MgHfZn (P4/nmm), (100) surface, 6.4 Å film by HSEsol+SOC => electronic density of states near the Fermi level (within about 0.2 eV) 0.544 states/eV per atom
ZnAuCa4 (P4/mmm), neutral vacant Au site, 24-site supercell, all Δμ = 0 relative to the elemental phases by r²SCAN+D3(BJ) => E_form 1.95 eV
BiCu2Ba2S5 (C2/m) by GGA-PBEsol => lowest optical phonon frequency at Γ (imaginary shown as negative) 50.85 cm-1
TlNaFr2Cl6 (Fm-3m), Li-on-Na substitution, substituted fraction x = 1/4 by r²SCANh => calculated largest eigenvalue gap in the neighborhood of the Fermi level 3.087 eV, calculated occupied-unoccupied gap 2.987 eV
Y3Ag2In (P4/mmm), (101) surface, 3.4 Å film by r²SCAN => electronic density of states near the Fermi level (within about 0.2 eV) 1.113 states/eV per atom
PtSe2 (R-3m) by r²SCAN (remark: doubtful: it includes the strain energy of another functional's geometry) => ΔEf -0.45 eV atom⁻¹
SnW2S4Se2, Cl-on-Se substitution (next to 1 Sn and 2 W) in a sheet, 25% Cl-doped by GGA-PBEsol (remark: doubtful) => WF 5.11 eV
Hg3Cd3S4Se2 (P3m1), neutral vacant Se site (next to 4 Hg), 36-site supercell, all Δμ = 0 relative to the elemental phases by PET-OMat-S (machine-learned potential) => E_form 1.46 eV
MgScPt (Pnma), (001) surface, 12.4 Å film by v2-sregTM => electronic density of states near the Fermi level (within about 0.2 eV) 0.641 states/eV per atom
Pd6CoFe (P4/mmm), Ni-on-Co substitution, substituted fraction x = 1/4 by GGA-PBEsol (remark: doubtful) => substitution energy -0.21 eV
MgZn5Ge3O12 (P1) by DD-RSH-CAM+SOC => calculated electronic band gap 6.48 eV
ScAu5 (P-62m), (10-10) surface, 8.6 Å film by GGA-PBEsol => WF 4.81 eV
Sc2As (P-62m), neutral vacant As site (site 1 of 2), 27-atom simulation cell by r²SCAN => mean outward displacement of first-shell atoms from the defect site -0.061 Å, maximum host-atom displacement 0.195 Å
AlBN2 (P-4m2), neutral N vacancy (next to 4 Al), 32-atom cell by LAK => total magnetization of the cell 1 μB, max. atomic spin moment ms 0.063 μB
Sr5BaO6 (C2/m) by DSH => calculated largest eigenvalue gap in the neighborhood of the Fermi level 5.831 eV, calculated occupied-unoccupied gap 5.831 eV
GaAl4N3As2 (P1) by r²SCAN (remark: doubtful) => directionally averaged hole effective mass (harmonic mean) 1.478 m_e
BaRu2O8 (C2/m) by GGA-PBEsol => electronic density of states near the Fermi level (within about 0.4 eV) 0.622 states/eV per atom, electron spin polarization in an energy window around EF 40.08 %, G_VRH 10.11 GPa, E_Hill 27.00 GPa, max. atomic spin moment ms 0.409 μB, ν (Hill average) 0.335
Cd2MgO3 (Cmc21) by SevenNet-l3i5+D3(BJ) (machine-learned potential) => volume per atom 14.9 Å^3/atom
Hg3SnSe4 (I-42m), (100) face, t_film = 15.7 Å by PET-OMAD-S (machine-learned potential) => E_surf 0.34 J m⁻²
Ta4Nb (I4/m), neutral Ta vacancy, 25-atom cell by r²SCAN+SOC => electronic density of states near the Fermi level (within about 0.4 eV) 1.278 states/eV per atom
Ni3V2O8 (Cmce), Hf substituting for V, 1 in 4 by MS1 => calculated largest eigenvalue gap in the neighborhood of the Fermi level 1.173 eV, calculated occupied-unoccupied gap 0.000 eV [expt.: undoped Ni3V2O8 (Kagome staircase, Cmce): band gap = 2.29 eV (single crystal, 300 K, optical absorption)]
YBr3, neutral Br-on-Y antisite in a sheet, 32-atom simulation cell by MS1 => E_vac − E_CBM 6.61 eV
SnSSe (C2/c), sheet, 1 ML by r²SCAN+rVV10 (remark: doubtful: it includes the strain energy of another functional's geometry) => ΔEf -0.46 eV atom⁻¹
SnGa2MgN4 (Pm), C-on-N substitution (next to 3 Ga and 1 Mg), substituted fraction x = 1/16 by HSE => calculated largest eigenvalue gap in the neighborhood of the Fermi level 1.753 eV, calculated occupied-unoccupied gap 1.753 eV, total magnetization of the cell 1 μB, max. atomic spin moment ms 0.510 μB